Simulation summary

r2SCAN predicts that tetragonal Ca2NaRbAsSb (space group P4mm) (remark: without LO-TO splitting) has an ω_max(Γ) of 217 cm^-1. MACE-MPA-0 (machine-learned potential) predicts that tetragonal AlGaCu (space group P4/nmm) (remark: without LO-TO splitting) has an ω_max(Γ) of 273 cm^-1. PBEsol predicts that ZnAlPS (space group R3m) (remark: without LO-TO splitting) has an ω_max(Γ) of 454 cm^-1. BEEF-vdW predicts that rhombohedral BaSbO3 (space group R-3) (ε_biax = -2.25% in the (11-20) plane) (remark: without LO-TO splitting) has an ω_max(Γ) of 575 cm^-1. When unstrained BaSbO3 (breathing-distorted cubic perovskite, Fm-3m) is measured, the highest zone-centre phonon is 672 cm⁻¹ (powder, Raman scattering). PET-MAD-S 1.6+D3(BJ) (machine-learned potential) predicts that orthorhombic AlGaSb2 (space group Pmc21) (remark: without LO-TO splitting) has an ω_max(Γ) of 323 cm^-1. PET-OMat-S (machine-learned potential) gives In3Ga2AlP6 (space group P-4m2) (remark: without LO-TO splitting) an ω_max(Γ) of 421 cm^-1. PBEsol predicts that rhombohedral CeAg2CsCl6 (space group R3) (remark: without LO-TO splitting) has an ω_max(Γ) of 253 cm^-1. PBEsol gives tetragonal Cu2BaAs2 (space group P4/nmm) (remark: without LO-TO splitting) an ω_max(Γ) of 197 cm^-1. MACE-MPA-0 (machine-learned potential) predicts that hexagonal AlHfZr6 (space group P-6m2) (remark: without LO-TO splitting) has an ω_max(Γ) of 181 cm^-1. r2SCAN gives orthorhombic CdMgSSe (space group Pmm2) (remark: without LO-TO splitting) an ω_max(Γ) of 334 cm^-1. PET-OMAD-S (machine-learned potential) predicts that hexagonal Ga2Rh3Y (space group P6/mmm) (remark: without LO-TO splitting) has an ω_max(Γ) of 304 cm^-1. PET-OMAD-S+D3(BJ) (machine-learned potential) gives orthorhombic Cd3Zn2SSe4 (space group Imm2) (+1.5% biaxial strain in (001), no Poisson relaxation) (remark: without LO-TO splitting) an ω_max(Γ) of 285 cm^-1.